First-principles data

When Rb₂NiO₂ in #139 is calculated with LAK, the net magnetic moment μ is 0.41 μB/atom.
We ran RPBE on Ag and found that its bulk modulus is 86 GPa. As measured, it has a bulk modulus of 100 GPa (approximate value).
When ordered CsCl₀.₆Br₀.₄ in #71 is calculated with PET-OMat-S (machine-learned potential), the bulk modulus is 12 GPa.
When ordered ZnS₀.₅Te₀.₅ in #115 (biaxial ε∥ = -2.25%, (110) plane) is calculated with GW (G₀W₀@PBE), the theoretical Eg (direct) is 1.579 eV.
We ran GFN1-xTB (tight binding) on SnSi₅C₆ in #156 (+2.4% biaxial strain in (0001), no Poisson relaxation) and found that its directionally averaged hole effective mass (harmonic mean) is 1.444 m_e, its ΔE vs. the undeformed cell is 20.61 meV/atom and its mean in-plane stress (negative in compression) is 11.21 GPa.
When CdZnSn₂O₆ in #146 (biaxial ε∥ = +1%, (0001) plane) is calculated with PBE, the V/N is 12.9 Å³ per atom.
We ran PBEsol on CdIn2S4 in Fd-3m (on the lattice of MgIn2S4) and found that its effective mass of electrons is 0.12 m_e. Experiment gives unstrained CdIn2S4 (Fd-3m) an electron mass of 0.18 m_e.
We ran r²SCAN on Zr₂Si₂SO₇ in #8 and found that its ΔEf is -3.05 eV/atom.
We ran r²SCAN on SrZnHf₂O₆ in #123 (remark: doubtful: it includes the strain energy of another functional's geometry) and found that its ΔEf is -2.98 eV/atom.
We ran PET-MAD-S 1.6 (machine-learned potential) on ordered Si₀.₅Ge₂.₅N₄ in #82 and found that its bulk modulus is 220 GPa.
When Ba₂MnMoO₆ in #225 (under an applied pressure of 4.5 GPa) is calculated with PBEsol, the net magnetic moment μ is 0.39 μB/atom.
When LiFeSe2O8 in C2/m is calculated with PBE+U, the ΔEf is -1.43 eV/atom.
When CaB₃C₃ in #160 is calculated with PBEsol, the ΔEf is 0.04 eV/atom.
We ran PBE on tetragonal PbTiO₃ (biaxial ε∥ = +0.5%, (001) plane) and found that its ΔE vs. the undeformed cell is 0.360 meV/atom and its mean in-plane stress (negative in compression) is 0.759 GPa.
We ran PET-OMat-S (machine-learned potential) on Sn2GeSi in Pmm2 (+0.5% biaxial strain in the (001) plane) and found that its ΔE vs. the undeformed cell is 0.359 meV/atom and its mean in-plane stress (negative in compression) is 0.398 GPa.
When SnSSe in #186 is calculated with SCAN, the theoretical E_gap is 0.87 eV. Measurements on SnSSe (alloy, P-3m1) find a band gap of 1.59 eV (nanostructure, diffuse reflectance).